We ran PBEsol on GeSiO4 in I-4 and found that its incompressibility is 26 GPa.
We ran PBEsol on YScIn2N4 in R3m and found that its hole conductivity effective mass (directional harmonic mean) is 0.413 m_e, its Voigt–Reuss–Hill shear modulus is 107.7 GPa, its VRH-averaged elastic modulus E is 270.2 GPa, its C11 is 348.6 GPa and its C12 is 111.1 GPa.
When AlB2-type ScB2 in P6/mmm is calculated with PBEsol, the C33 is 384.3 GPa, the C44 is 194.8 GPa, the maximum phonon frequency at Γ (simulation cell) is 766.5 1/cm, the Poisson's ratio (Voigt–Reuss–Hill average) is 0.121, the speed of sound (longitudinal, polycrystalline) is 11.23 km/s and the transverse elastic wave velocity in the polycrystal is 7.370 km/s.
When α′-Ag3In in Pm-3m (at 5 GPa) is calculated with LDA (remark: doubtful), the electronic DOS in a window of about ±0.2 eV centered on the Fermi energy is 0.272 states/eV per atom.
We ran PET-OMAD-S (machine-learned potential) on Zn4TeSe3 in P-43m and found that its Voigt–Reuss–Hill shear modulus is 26.78 GPa, its VRH-averaged elastic modulus E is 69.68 GPa, its maximum phonon frequency at Γ (simulation cell) is 203.2 1/cm, its E_mix (ref. ZnSe and ZnTe, both F-43m) is 17.40 meV atom⁻¹, its Poisson's ratio (Voigt–Reuss–Hill average) is 0.301 and its speed of sound (longitudinal, polycrystalline) is 4.145 km/s.
We ran PBEsol on TiCu in Pnma (remark: without LO-TO splitting) and found that its ω_max(Γ) is 282 1/cm.
We ran LDA on Al2AsSb in P-4m2 and found that its electron band mass is 0.12 m_e.
When bcc niobium is calculated with PBE, the electronic DOS in a window of about ±0.2 eV centered on the Fermi energy is 1.499 states/eV per atom, the Fermi velocity averaged over the Fermi surface is 5.679 10⁵ m/s, the unscreened plasma energy averaged over polarisation directions is 9.363 eV and the (ρλ)_avg over directions is 3.861 10⁻¹⁶ Ω m². Experiment gives it a plasma energy of 7.21 eV (from infrared Drude fit, optical) and a product of resistivity and mean free path of 3.72 10⁻¹⁶ Ω m² (the material constant of Mayadas et al.).
We ran PBEsol on SrCdSi in P-6m2 and found that its electronic DOS in a window of about ±0.2 eV centered on the Fermi energy is 0.427 states/eV per atom, its Fermi velocity averaged over the Fermi surface is 4.334 10⁵ m/s, its Voigt–Reuss–Hill shear modulus is 30.10 GPa, its VRH-averaged elastic modulus E is 74.61 GPa, its C11 is 113.1 GPa and its C12 is 39.19 GPa.
When hexagonal close-packed yttrium (at 1.5 GPa) is calculated with PBEsol, the intrinsic resistivity at 300 K is 53.3 micro-ohm cm. Experiment gives Y (hexagonal, P63/mmc) at ambient pressure a resistivity of 60.2 μΩ cm (300 K).
We ran SevenNet-0 (machine-learned potential) on TiNbMoAl in F-43m (lattice fixed to that of TiNbMoRu) and found that its Voigt–Reuss–Hill shear modulus is 21.00 GPa, its VRH-averaged elastic modulus E is 60.63 GPa, its C11 is 193.4 GPa, its C12 is 170.6 GPa, its C44 is 31.56 GPa and its Poisson's ratio (Voigt–Reuss–Hill average) is 0.443.
We ran PBEsol on fergusonite lanthanum niobate (at 4 GPa) and found that its calculated direct band gap is 3.745 eV. When LaNbO4 (monoclinic fergusonite, C2/c) at ambient pressure is measured, the band gap is 4.35 eV (powder, UV-vis diffuse reflectance).
When wurtzite zinc sulfide (uniaxial [0001] strain of -0.5%) is calculated with Stillinger-Weber (force field), the strain energy is 0.106 meV atom⁻¹ and the uniaxial stress (tension positive) is -0.337 GPa.
When PtCu in P-6m2 is calculated with r2SCAN, the average volume per atom is 13.7 Å^3/atom.
We ran PBEsol on TaNbGe in P3m1 and found that its electronic DOS in a window of about ±0.2 eV centered on the Fermi energy is 0.518 states/eV per atom, its Fermi velocity averaged over the Fermi surface is 4.279 10⁵ m/s, its Voigt–Reuss–Hill shear modulus is 38.23 GPa, its VRH-averaged elastic modulus E is 106.6 GPa, its C11 is 210.8 GPa and its C12 is 127.6 GPa.
When tantalum (Ta) in Im-3m is calculated with AM05, the electronic DOS in a window of about ±0.2 eV centered on the Fermi energy is 1.295 states/eV per atom, the Fermi velocity averaged over the Fermi surface is 6.145 10⁵ m/s, the unscreened plasma energy averaged over polarisation directions is 9.103 eV and the (ρλ)_avg over directions is 4.133 10⁻¹⁶ Ω m². Experimentally, it has a plasma energy of 6.2 eV.
We ran AM05 on lead (Pb) in Fm-3m (at 4 GPa) and found that its calculated band gap is 0.00 eV. Experiment gives Pb (Fm-3m) at ambient pressure a band gap of 0 eV (a metal, no gap).
We ran PBEsol+D3(BJ) on β-lithium antimonide (+3.6% shear deformation between [001] and [110]) and found that its hole conductivity effective mass (directional harmonic mean) is 0.278 m_e, its strain energy is 3.895 meV atom⁻¹ and its shear stress is 2.173 GPa.
We ran r2SCAN on Au in Fm-3m and found that its intrinsic resistivity at 300 K is 2.9 micro-ohm cm. When Au (Fm-3m) is measured, the resistivity is 2.35 μΩ cm (fcc, 293 K).
When antifluorite lithium selenide (under biaxial strain of +0.5% in the (001) plane) is calculated with GLLB-SC, the calculated band gap is 5.22 eV.
When Al3PAs2 in P3m1 is calculated with PBE, the average volume per atom is 22.6 Å^3/atom.
When ZrTi3Ni4Sn4 in P-43m is calculated with PBE, the average volume per atom is 18.0 Å^3/atom.
We ran PBEsol on rock salt sodium chloride (at 4 GPa) and found that its average volume per atom is 19.5 Å^3/atom. Experiment gives NaCl (Fm-3m) at ambient pressure a volume of 22.42 Å³/atom (295 K, diffraction).
We ran r2SCAN on zinc-blende GaSb in F-43m (-2% biaxial strain in the (001) plane) and found that its calculated direct band gap is 0.472 eV. When unstrained GaSb (sphalerite, F-43m) is measured, the band gap is 0.72 eV (at Γ).